Calculated properties

Ca4PdPtAu2P4 in Imm2, No. 44 / HSE06 / cell volume per atom: 20.5 A^3/atom
CdS in P63mc, at 1.5 GPa / r²SCAN / cell volume per atom: 24.8 A^3/atom [measured: CdS (F-43m) at ambient pressure: volume = 24.81 Å³/atom (diffraction)]
Ni5Al3 in Im-3m, No. 229 / r²SCAN / cell volume per atom: 11.3 A^3/atom
Sn7Ge6PbSi2 in Pm, No. 6 / r²SCAN+rVV10 / cell volume per atom: 28.3 A^3/atom
VNi in P2_1/m, No. 11, ε_[010] = -1.6%, uniaxial / HSE12s / cell volume per atom: 11.4 A^3/atom
Pb5GeSn4 in I-4m2, at 4 GPa / r²SCAN / cell volume per atom: 34.1 A^3/atom
In3Al2P3As2 in Imm2, No. 44, (001) plane strained biaxially by +2% / r²SCAN / cell volume per atom: 25.0 A^3/atom
ScHfAu2 in Fm-3m / PET-OMat-S (machine-learned potential) / cell volume per atom: 19.7 A^3/atom
InGa4N3Sb2 in R3m, No. 160 / SevenNet-l3i5 (machine-learned potential) / cell volume per atom: 18.0 A^3/atom
RbMgAsCl6 in P312, No. 149 / LDA / cell volume per atom: 27.5 A^3/atom
In5P3Sb2 in R3m / PBEsol / cell volume per atom: 28.9 A^3/atom
Co3NiMn4 in Im-3m, No. 229 / MS0 / cell volume per atom: 11.6 A^3/atom
RuCu4Al5 in P4/m, No. 83 / r²SCAN / cell volume per atom: 13.0 A^3/atom
KAgPCl6 in C2, No. 5 / PBEsol / cell volume per atom: 27.3 A^3/atom
MgCd2HgO4 in R3m, No. 160 / PBEsol / cell volume per atom: 15.3 A^3/atom
In3Al2As2Sb3 in R3m, No. 160 / HSEsol / cell volume per atom: 29.2 A^3/atom
NbOBr2 in C2 / SevenNet-l3i5+D3(BJ) (machine-learned potential) / cell volume per atom: 22.8 A^3/atom
Ti2GaN in R3m / r²SCAN / cell volume per atom: 12.9 A^3/atom
VW2CN2 in C2, No. 5 / PBEsol / cell volume per atom: 9.6 A^3/atom
Sc2Br4ICl in Cm / vdW-DF3-opt1 / cell volume per atom: 30.3 A^3/atom
TiTa2C2 in Immm, No. 71 / vdW-DF-cx / cell volume per atom: 12.6 A^3/atom
CuPt-ordered Ga0.5Al0.5As in R3m, No. 160 / PBEsol / cell volume per atom: 22.8 A^3/atom
PbF3 in Fm-3m / PET-MAD-S 1.6 (machine-learned potential) / cell volume per atom: 23.1 A^3/atom
Cu2CdSnTe3S in Cm, No. 8 / HISS / cell volume per atom: 27.7 A^3/atom